DFT (PBEsol) gives BaO6Br2 (space group C2/c, no. 15) (remark: doubtful) a hole conductivity effective mass (directional harmonic mean) of 3.154 m_0.

PET-OMat-S (machine-learned potential) predicts that TaCoNiGa (space group P-42m, no. 111) has an atomic volume of 13.3 Å^3/atom.

DFT-LDA predicts that CoNi3Se4 (space group P-43m) (-1.5% biaxial strain in the (110) plane) has an atomic volume of 16.6 Å^3/atom.

HSE06 hybrid DFT gives β-tridymite SiO2 (space group P63/mmc) (+1.2% shear strain between [1-100] and [0001]) a calculated bandgap of 7.18 eV. In experiments on unstrained SiO2 (α-quartz, P3121), the band gap is 8.9 eV.

HSE06 hybrid DFT predicts that Mg2HfZrN4 (space group P2/m) (+1% biaxial strain in the (001) plane) has an atomic volume of 11.5 Å^3/atom.

SevenNet-l3i5 (machine-learned potential) predicts that TaMoRh2 (space group P4/mmm, no. 123) has an atomic volume of 15.5 Å^3/atom.

N12 gives MgCdHg2Se4 (space group R3m, no. 160) (ordered R3m structure with 10% unlike-atom pairs) (remark: doubtful: it includes the strain energy of another functional's geometry) a heat of formation of -0.47 eV atom⁻¹.

DFT (PBEsol) predicts that LaO3 (space group Cmcm, no. 63) has a heat of formation of -2.24 eV atom⁻¹.

r2SCAN meta-GGA gives MgAgScSe3 (space group Cm, no. 8) a density ρ of 4.207 g/cm³, a mean distance to the closest neighbouring atom of 2.565 Å, an a-axis length of 13.99 Å, a lattice parameter b of 4.300 Å, a unit cell dimension c of 6.007 Å and an angle β between the conventional lattice vectors a and c of 115.2 deg.

rVV10 gives gray arsenic (space group R-3m, no. 166) (-2% [1-100] uniaxial strain) an atomic volume of 23.8 Å^3/atom. In the lab, unstrained As (R-3m) shows a volume of 21.52 Å³/atom (299 K, diffraction).

r²SCAN+D3(BJ) gives triclinic magnesium pyrovanadate (remark: doubtful) a hole conductivity effective mass (directional harmonic mean) of 3.054 m_0.

DFT (PBEsol) gives Ni4Si (space group P4/nmm, no. 129) (with the lattice vectors of Pt4Si) an electronic DOS in a window of about ±0.2 eV centered on the Fermi energy of 1.471 states/eV per atom, a degree of spin polarisation around EF of -62.79 % and a largest single-site spin moment (m_max) of 0.737 μ_B.

MACE-MPA-0 (machine-learned potential) predicts that BeZnTe2 (space group Pna21) has an atomic volume of 26.3 Å^3/atom.

DFT-LDA gives Pt2NiSi3 (space group R3m) (-3% biaxial strain in the (11-20) plane, other dimensions held) an electronic DOS in a window of about ±0.2 eV centered on the Fermi energy of 0.382 states/eV per atom.

MS1 gives RbCdCl3 (space group Pm-3m) (on the lattice of RbMnCl3) a calculated bandgap of 2.48 eV.

r²SCAN+D4 gives C9H11ClN2O (space group P-1, no. 2) (under an applied pressure of 1 GPa) (remark: doubtful) a me* of 4.97 m_0.

PET-MAD-S 1.6 (machine-learned potential) predicts that calcium fluosilicate (space group R-3, no. 148) has a GH of 19.74 GPa, a Hill-averaged Young's modulus of 39.90 GPa, a single-crystal elastic constant C11 of 38.11 GPa, a single-crystal elastic constant C12 of -16.16 GPa, a single-crystal elastic constant C13 of 12.80 GPa and a single-crystal elastic constant C33 of 51.47 GPa.

HSE06 hybrid DFT gives SnPbMg2Se2Te2 (space group P3m1, no. 156) (biaxially strained by -1% in the (0001) plane) a strain along the (0001) plane normal of 0.618 %.

r2SCAN meta-GGA gives Mg3Y4Ag (space group P4/mmm, no. 123) (biaxially strained by -1% in the (110) plane) an atomic volume of 26.2 Å^3/atom.

r2SCAN meta-GGA gives MgIrRuNiC (space group Pmmm) an incompressibility of 228 GPa.

SevenNet-0 (machine-learned potential) predicts that Ca2OsBiO6 (space group R-3, no. 148) (biaxially strained by -1% in the (0001) plane) has a strain energy of 1.924 meV atom⁻¹ and a mean in-plane stress σ∥ (positive = tensile) of -2.187 GPa.

LAK predicts that Fe3PtSi4 (space group R3, no. 146) has a net spin moment of 0.27 Bohr magnetons per atom.

SCAN predicts that ordered InAs0.5Sb0.5 (space group F-43m, no. 216) (remark: doubtful: it includes the strain energy of another functional's geometry) has a heat of formation of -0.23 eV atom⁻¹.

MACE-MPA-0 (machine-learned potential) gives BaPd2Te4 (space group P21/m, no. 11) a GH of 8.02 GPa, a Hill-averaged Young's modulus of 21.55 GPa, a νH of 0.344, a speed of sound (longitudinal, polycrystalline) of 2.300 km/s, a transverse acoustic velocity vT in polycrystalline form of 1.123 km/s and a Debye temperature from elastic constants of 118.2 K.

MACE-MPA-0 (machine-learned potential) gives cobalt mononitride (space group P63mc, no. 186) an energy relative to zinc blende of 62.25 meV atom⁻¹.

r2SCAN meta-GGA gives CoNiCuAl2 (space group P3m1, no. 156) (under an applied pressure of 9 GPa) an electronic DOS in a window of about ±0.2 eV centered on the Fermi energy of 0.511 states/eV per atom.

TM gives ZnPtF6 (space group P-31c, no. 163) a calculated bandgap of 2.34 eV.

DFT (PBEsol) gives delta′-dititanium nitride (+2.4% [001] uniaxial strain) an electronic DOS in a window of about ±0.2 eV centered on the Fermi energy of 0.395 states/eV per atom, a strain energy of 5.833 meV atom⁻¹ and a uniaxial tensile stress (negative in compression) of 6.526 GPa.

MACE-MPA-0 (machine-learned potential) predicts that CrNi6Si (space group P4/mmm, no. 123) has a lowest optical phonon frequency at Γ (imaginary shown as negative) of 135.2 cm-1.

mBEEF predicts that NiAs-type AlAs (space group P63/mmc) (+2% biaxial strain in the (0001) plane) has a calculated bandgap of 0.00 eV. Experimentally, unstrained AlAs (F-43m) has a band gap of 2.16 eV (298 K).

DFT (PBEsol) predicts that HfTiW2Si4 (space group Pmmm) has an atomic volume of 14.8 Å^3/atom.

r2SCAN meta-GGA predicts that KInF3 (space group R3, no. 146) has a me* of 0.75 m_0.